DFT results

Crystal  Space group  System  Functional  Remark  Result  experiment
praseodymium oxysulphide  P3̄m1  (112̄0) biaxial strain, ε = +1.5%  MGGAC  -  largest single-site spin moment (m_max) 1.856 Bohr magnetons  -
tetragonal perovskite lead(II) titanate  -  -  r2SCAN+SOC  doubtful  average electron effective mass 1.04 m_0  -
IrPt5  C2/m  at 8 GPa  PBEsol  -  electronic DOS in a window of about ±0.2 eV centered on the Fermi energy 1.499 states/eV per atom  -
hcp nickel  P6₃/mmc  -  PBEsol  -  electronic DOS in a window of about ±0.2 eV centered on the Fermi energy 1.965 states/eV per atom; mean carrier speed at the Fermi energy 2.201 10⁵ m/s; spin polarization near the Fermi level -83.28 %; largest single-site spin moment (m_max) 0.704 Bohr magnetons  Ni (Fm-3m): ordered moment = 0.62 μB (for Ni, neutron scattering)
HfMoW₂O₁₀  Cm  -  r²SCAN  -  density 6.953 g/cm3; average nearest-neighbor distance 1.891 Å; unit-cell edge length a 7.756 Å; lattice constant b 7.666 Å; unit cell dimension c 6.693 Å; lattice parameter β (conventional cell) 105.7 °  -
C₃S₈  P1̄  -  rVV10  -  volume per atom 20.4 Å³ per atom  volume = 20.98 Å³/atom (diffraction)
BaOsF₆  R3̄m  -  SevenNet-0 (machine-learned potential)  -  volume per atom 15.6 Å³ per atom  -
Ni3AgSb2Bi  Cm  +1.5% uniaxial strain along [001]  r²SCAN  -  longest Ag–neighbour distance in the first coordination sphere 3.369 Å; mean strain normal to the load axis -0.550 %  -
L12 NbRu₃  -  -  PBEsol  -  volume per atom 14.3 Å³ per atom  -
C14H4Br6N4  P-1  -  r2SCAN+D3(BJ)  -  bulk modulus 13 GPa  -
Lu₆As₂Sb₃Bi  C2/m  -  r²SCAN  -  formation energy per atom -1.30 eV per atom  -
UCoAl₄  P6̄2m  -  PBEsol+SOC  doubtful  total magnetic moment per atom 0.19 μB/atom  -
SrPd2AsP3  Imm2  -  LDA  -  volume per atom 19.6 Å³ per atom  -
ordered In₀.₇₅Al₀.₂₅Sb  P2/m  under +1.2% shear between [100] and [010]  PBEsol  -  average nearest-neighbor distance 2.913 Å; shortest Al–neighbor distance in the first coordination shell 2.849 Å; longest Al–neighbour distance in the first coordination sphere 2.879 Å  -
C₁₂H₃₂N₂S₉  C2  -  HSE06+D3(BJ)  -  lowest optical-branch frequency at the BZ center (negative for an imaginary mode) 24.26 cm-1  -
Pb2SnMgTe4  R-3m  -  PBEsol  -  formation energy per atom -0.45 eV per atom  -